| compound | space group | system | expt. | functional | remark | result |
|---|---|---|---|---|---|---|
| LiLaSb2 | No. 129 | -2.25% (001) biaxial strain, out-of-plane dimension fixed | - | GGA-PBEsol | - | E(ε) − E(0) 12.93 meV/atom; average in-plane stress (tensile positive) -3.849 GPa |
| ordered Ta0.5Nb0.5P | No. 44 | (010) plane strained biaxially by -1% | - | DFT-LDA | - | lowest optical phonon frequency at Γ (imaginary shown as negative) 162.0 cm^-1 |
| In3GaSe3S | No. 156 | +3% (0001) biaxial strain, out-of-plane dimension fixed | - | PET-MAD-S 1.6+D3(BJ) (machine-learned potential) | - | E(ε) − E(0) 14.82 meV/atom; average in-plane stress (tensile positive) 2.705 GPa |
| Li6NiV2F18 | No. 12 | - | - | r²SCAN | - | calculated Eg sampled on the k-grid (possibly larger than the full-zone gap, set to 0 when less than 0.1 eV) 0.00 eV |
| Cs2Sn2Cl3Br3 | No. 99 | - | CsSnCl1.5Br1.5 (alloy, Pm-3m): band gap = 2.26 eV (diffuse reflectance) | GGA-PBE | - | calculated E_gap 0.7 eV |
| Hg7ZnSe3Te5 | No. 160 | +2.25% (0001) biaxial strain, out-of-plane dimension fixed | - | Stillinger-Weber (force field) | - | E(ε) − E(0) 10.29 meV/atom; average in-plane stress (tensile positive) 2.284 GPa |
| Ba4Y2ScSbSe10 | Cm | - | - | PET-OMat-S (machine-learned potential) | - | ΔEf -1.7 eV per atom |
| rutile-type ZrO2 | P42/mnm | - | ZrO2 (α, P21/c): formation enthalpy = -3.7799 eV/atom (298 K) | GGA-PBEsol | - | ΔEf -3.5 eV per atom |
| Hf3Nb2 | P3m1 | - | - | MACE-MPA-0 (machine-learned potential) | - | volume 21 A^3/atom |
| ordered SnS0.5Se0.5 | No. 166 | (10-10) plane strained biaxially by -2% | - | GGA-PBE | - | lowest optical phonon frequency at Γ (imaginary shown as negative) -49.21 cm^-1 |
| cubic CoZrF6 | - | - | - | GGA-PBEsol | doubtful: the run may have ended in a false, metastable or unconverged electronic or spin state | electronic density of states near the Fermi level (within about 0.2 eV) 0.929 states/eV per atom |
| Mn9Zn7Sb8 | No. 225 | - | - | GGA-PBE | - | highest spin moment of any atom 2.580 μB |
| CrNiP2 | No. 164 | - | - | PET-OMat-S (machine-learned potential) | - | lowest optical phonon frequency at Γ (imaginary shown as negative) 183.2 cm^-1 |
| TaSi3Ge4 | No. 115 | - | - | GGA-PBEsol | - | calculated E_gap 0.0 eV |
| HfSiC2 | No. 160 | +0.5% [1-100] uniaxial strain | - | r²SCAN | doubtful | average electron effective mass 0.65 m0 |
| CaCl2 | No. 136 | - | CaCl2 (Pnnm): band gap = 10.5 eV (single crystal, XPS and quantum yield) | GW (G0W0 from PBE) | - | calculated E_gap 8.4 eV |
| Na2PtO2 | No. 71 | (001) plane strained biaxially by -2.4% | - | PET-OMAD-S (machine-learned potential) | - | E(ε) − E(0) 7.504 meV/atom; average in-plane stress (tensile positive) -4.092 GPa |
| PtCdSeTe | No. 123 | - | - | r²SCAN | - | electronic density of states near the Fermi level (within about 0.2 eV) 0.321 states/eV per atom; Fermi-surface average of vF 9.929 10⁵ m/s |
| NaCl-type LaS | - | at 6 GPa | LaS (Fm-3m) at ambient pressure: volume = 25.08 Å³/atom (diffraction) | GGA-PBEsol | - | volume 23 A^3/atom |
| HfNi2 | No. 227 | in the HfZn2 lattice | - | GGA-PBEsol | - | mean nearest-neighbor separation 2.704 Å; average nearest-neighbor distance at the 6-coordinate Ni site 2.556 Å |
| ordered Ge0.75Si0.25 | No. 187 | - | - | GGA-PBEsol | - | volume 22 A^3/atom |
| VMn | Pm-3m | - | - | GGA-PBEsol | - | Fermi-surface average of vF 5.086 10⁵ m/s; G_VRH 129.7 GPa; E_Hill 334.4 GPa; elastic constant C11 533.9 GPa; elastic constant C12 129.7 GPa; elastic constant C44 95.62 GPa |
| ordered Ge2.5Si0.5N4 | No. 216 | -3% (001) biaxial strain, out-of-plane dimension fixed | - | PET-OMat-S (machine-learned potential) | - | E(ε) − E(0) 31.75 meV/atom; average in-plane stress (tensile positive) -18.68 GPa |
| rocksalt VC | - | - | - | GGA-PBE | - | electronic density of states near the Fermi level (within about 0.2 eV) 0.546 states/eV per atom; Fermi-surface average of vF 4.779 10⁵ m/s |
| CdMnSSe | Cm | -1.5% biaxial strain in the (001) plane | - | SCAN | - | net magnetic moment μ 1.2 μ_B/atom |
| Ga2PN | No. 115 | at 8 GPa | - | PBE+D4 | - | volume 15 A^3/atom |
| Ga5P2As2Sb | I-4m2 | +1.2% biaxial strain in the (001) plane | - | GGA-PBEsol | - | volume 23 A^3/atom |
| FeMn2CSn | P4/mmm | +3% uniaxial strain along [100] | - | GGA-PBEsol | - | calculated E_gap 0.0 eV |
| Cd2Hg2SeTe3 | No. 160 | +1.5% (0001) biaxial strain, out-of-plane dimension fixed | - | Stillinger-Weber (force field) | - | E(ε) − E(0) 4.612 meV/atom; average in-plane stress (tensile positive) 1.485 GPa |
| TaMoC2 | No. 123 | - | - | GGA-PBE | - | mass density 11.54 g/cm3; mean nearest-neighbor separation 2.212 Å; lattice parameter a 3.128 Å; c-axis lattice parameter 4.428 Å; average nearest-neighbor distance at the 6-coordinate Mo site 2.212 Å |
| AlB3N2P2 | R3m | at 3 GPa | - | GGA-PBE | - | volume 10 A^3/atom |
| MgZnO2 | R3m | +2.4% biaxial strain in the (0001) plane | MgZnO2 (alloy, P63mc): band gap = 4.5 eV (film) | revPBE+D3 | - | calculated min. direct gap 1.786 eV |